Calculated properties

Task: estimate the GW (G0W0 from LDA) result for Sr₃SiSe [P3m1].
Answer: calculated electronic band gap 0.92 eV

Task: estimate the WC result for BaSrZr₂O₆ (barium strontium zirconium oxide) [Amm2] (+3% isotropic strain within the (010) plane).
Answer: calculated electronic band gap 2.94 eV

Task: estimate the HSEsol result for InGa₃Te₄ (indium gallium telluride) [P3m1] (remark: doubtful: the step to a band edge, which was taken from another method's bands, may not hold here).
Answer: calculated electronic band gap 0.74 eV

Task: estimate the DFT-PBEsol result for NaAgO (sodium silver oxide) [I4/mmm].
Answer: calculated electronic band gap 1.23 eV

Task: estimate the HSE06@PBE result for Al₂O₃ (aluminum oxide) [R3m] (+2.4% axial strain along [0001] at fixed cross-section).
Answer: calculated electronic band gap 5.60 eV
In the lab, unstrained Al2O3 (phase not stated) shows a band gap of 8.85 eV (perpendicular orientation).

Q: What does PBE0 give for Pb₃SnTi₂O₉ (lead tin titanium oxide) [P4/mmm]?
A: The calculated electronic band gap is 3.67 eV.

Task: estimate the B3LYP result for HfSSe [P3m1].
Answer: calculated electronic band gap 1.89 eV

Q: What does DFT-PBEsol give for Si₂GeN₄ [P1] (+0.5% uniaxial deformation along [010])?
A: The calculated electronic band gap is 3.63 eV.

Q: What does DFT-PBEsol give for TiGeO₄ [Cmmm]?
A: The calculated electronic band gap is 1.21 eV.

Q: What does SCAN give for Ba₂HfZrO₆ (barium hafnium zirconium oxide) [P4/mmm] (constrained to the Sr₂HfZrO₆ lattice)?
A: The calculated electronic band gap is 3.93 eV.

Q: What does WC give for TiAlSb₂ (titanium aluminum antimonide) [P-4m2]?
A: The calculated electronic band gap is 0.00 eV.

Task: estimate the DFT-PBEsol result for Sr₂HfZrO₆ (strontium hafnium zirconium oxide) [P4/mmm] (P = 2 GPa).
Answer: calculated electronic band gap 3.44 eV

Q: What does DFT-PBEsol give for GeSi4C5 [I-4m2]?
A: The calculated electronic band gap is 1.27 eV.

Q: What does DFT-r2SCAN give for ScBiAl₂O₆ (scandium bismuth aluminum oxide) [R3] (+3% isotropic strain within the (0001) plane)?
A: The calculated electronic band gap is 3.30 eV.

Q: What does DFT-PBEsol give for Co₂PtRuSi₄ (cobalt platinum ruthenium silicide) [Pm]?
A: The calculated electronic band gap is 0.00 eV.

Q: What does GLLB-SC give for W₂S₃Se [Pmm2]?
A: The calculated electronic band gap is 1.35 eV.

Task: estimate the HSE06@PBE result for K₄ClBr₃ [Cmmm].
Answer: calculated electronic band gap 5.07 eV

Task: estimate the PW91+U result for Ag2CoSnO4 [C2/m] (spins ferromagnetic).
Answer: calculated electronic band gap 0.18 eV

Task: estimate the DFT-PBE result for PtNi3Si4 [Cmc21] (-0.8% uniaxial strain along [010]).
Answer: calculated electronic band gap 0.00 eV

Task: estimate the DFT-HSE06 result for Ba₂ZrSnO₆ (barium zirconium tin oxide) [Fm-3m] (P = 6 GPa).
Answer: calculated electronic band gap 6.27 eV
When BaZr0.5Sn0.5O3 (alloy, Pm-3m) at ambient pressure is measured, the band gap is 4.2 eV (UV-vis diffuse reflectance at room temperature).

Task: estimate the GW (G0W0 from PBE) result for CsInHf2O6 [P4/mmm] (at 9 GPa).
Answer: calculated electronic band gap 0.81 eV

Task: estimate the PBE0@PBE result for Mg3CTe [Pm-3m].
Answer: calculated electronic band gap 2.08 eV

Q: What does DFT-PBEsol give for CdSiCS [P3m1]?
A: The calculated electronic band gap is 0.00 eV.

Q: What does DFT-PBEsol give for In₃AlN₄ (indium aluminum nitride) [P-43m] (constrained to the Ga₃AlN₄ lattice)?
A: The calculated electronic band gap is 1.23 eV.